At the GGA-PBEsol level, the (001) facet of tetragonal CaAg$_4$P$_2$ [#136] (thickness t = 10.2 Å) shows an electron work function of 4.46 eV.

According to r2SCAN meta-GGA, the point defect Pb$_\text{Bi}$ in orthorhombic Ti$_6$NbBi [#38] (site fraction 1/4) has an average DOS within approximately ±0.4 eV of the Fermi level of 1.129 states/eV per atom.

At the SCAN0 level, Y substituting for Ti in TiO2-II [Pbcn] (1 in 8) (remark: doubtful: the moment doesn't fit the electron count, so bands are partly filled on this k-mesh) shows a calculated largest energy gap near the Fermi level of 3.583 eV, a calculated E$_{LUMO}$ − E$_{HOMO}$ of 0.000 eV, a total magnetization of the cell of 0.500 μB and a max. atomic spin moment m$_s$ of 0.257 μB. In the lab, TiO2 (Pbcn) shows a band gap of 3.18 eV (powder, nanostructure, valence-loss EELS and UV-VIS diffuse reflectance).

According to r2SCAN meta-GGA, the point defect Zn$_\text{Ga}$ (5-fold site) in tetragonal SrPtCuGa$_2$ [#129] (dopant: Zn, 12.5%) has a unit-cell edge length a of 4.404 Å, a c of 9.976 Å, an average distance from the dopant site to its 5 nearest neighbors of 2.508 Å and a volume change per atom of -0.012 %.

At the HSE06 hybrid DFT level, the (110) facet of tetragonal SrHN [#107] (thickness t = 15.9 Å) shows an electron affinity (EA) of 0.98 eV.

At the GGA-PBEsol level, the neutral point defect V$_\text{F}$ (site 3 of 5) in triclinic Pd$_2$F$_5$ [#2] (28-atom cell, F-rich growth conditions) shows a defect formation energy of 2.17 eV.

At the GAM level, tetragonal Ca$_3$MgAg$_2$ [#123] shows an average DOS within approximately ±0.2 eV of the Fermi level of 0.789 states/eV per atom.

According to HSE06 hybrid DFT, a neutral Cs-on-Rb antisite in CsRbC2 [Pnma] (32-atom cell) has a calculated largest energy gap near the Fermi level of 4.569 eV and a calculated E$_{LUMO}$ − E$_{HOMO}$ of 4.569 eV.

At the r2SCAN meta-GGA level, tetragonal La$_8$Sn$_5$P [#82] shows a unit-cell edge length a of 9.690 Å and a c of 9.766 Å.

At the HSE06 hybrid DFT level, the (110) facet of tetragonal Co$_3$Pt$_2$Al [#123] (thickness t = 7.6 Å) (remark: doubtful: it includes the strain energy of another functional's geometry) shows a specific surface energy of 1.33 J/m^2.

At the r2SCAN+rVV10 level, orthorhombic Fe$_2$GeO$_5$ [#63] (remark: doubtful: it includes the strain energy of another functional's geometry) shows an E$_{form}$ of -1.68 eV atom⁻¹.

According to HSE06 hybrid DFT, ScHfTi2Sb2 [I4mm] has an average DOS within approximately ±0.4 eV of the Fermi level of 0.601 states/eV per atom.

At the HSE06 hybrid DFT level, the (110) facet of full-Heusler ScPd$_2$Sn (thickness t = 4.6 Å) shows an electron work function of 3.75 eV.

According to PBEsol+DMFT, Ag substituting for Zn (next to 4 Mn and 8 Zn) in MnAuZn6 [P4/mmm] (8.33% Ag) has a long-time d-shell moment in the paramagnet (maximum over sites) of 2.869 μB and a highest instantaneous on-site magnetic moment of the d electrons of 3.101 μB.

According to HSE06 hybrid DFT, LiO3 [Imm2] has an average DOS within approximately ±0.2 eV of the Fermi level of 0.132 states/eV per atom.

According to vdW-DF3-opt2, the point defect Ni$_\text{Co}$ in hexagonal Sc$_2$CoAl$_3$ [#194] (dopant: Ni, 16.7%) has an average DOS within approximately ±0.4 eV of the Fermi level of 0.774 states/eV per atom.

At the r2SCAN+SOC level, the neutral point defect V$_\text{Hg}$ in trigonal Mg$_3$Cd$_2$HgTe$_6$ [#156] (48-atom supercell, referenced to the pure elements) (remark: doubtful: it includes the strain energy of another functional's geometry) shows a defect formation energy of 1.88 eV.

According to HSE06 hybrid DFT, monoclinic VCrCl$_4$I$_2$ [#12] (remark: not the ground state) has a calculated electronic band gap of 1.88 eV.

According to DFT-LDA, the neutral point defect V$_\text{Se}$ (site 3 of 4) in trigonal InBi$_4$Se$_7$ [#164] (36-atom host supercell) has an average DOS within approximately ±0.4 eV of the Fermi level of 0.298 states/eV per atom.

At the HISS level, the neutral point defect Co$_\text{B}$ in orthorhombic MnCo$_3$B$_2$ [#42] (36-atom host supercell) shows an average DOS within approximately ±0.4 eV of the Fermi level of 0.138 states/eV per atom, a spin polarisation of the electronic states near the Fermi level of 16.13 %, a total magnetization of the cell of 49.9 μB and a max. atomic spin moment m$_s$ of 3.567 μB.

According to HSE06 hybrid DFT, Cu substituting for Mo in MgMoN2 [P63/mmc] (1 in 8) (remark: doubtful: the moment doesn't fit the electron count, so bands are partly filled on this k-mesh) has a calculated E$_{LUMO}$ − E$_{HOMO}$ of 0.000 eV, a total magnetization of the cell of 2.438 μB and a max. atomic spin moment m$_s$ of 0.398 μB.

According to vdW-DF2, the (110) facet of tetragonal IrCoGe$_2$ [#123] (thickness t = 4.1 Å) has a magnetic moment per atom of 0.23 μ_B/atom.

At the HLE17 level, the (001) surface of LaBi2Sb2 [Cmcm] (9.5 Å film) (remark: doubtful) shows an average DOS within approximately ±0.2 eV of the Fermi level of 0.483 states/eV per atom.

At the HSE06 hybrid DFT level, the point defect O$_\text{N}$ (site 1 of 4) in orthorhombic Sc$_7$AlN$_8$ [#47] (site fraction 1/16) shows a ΔE$_{sub}$ of -2.81 eV.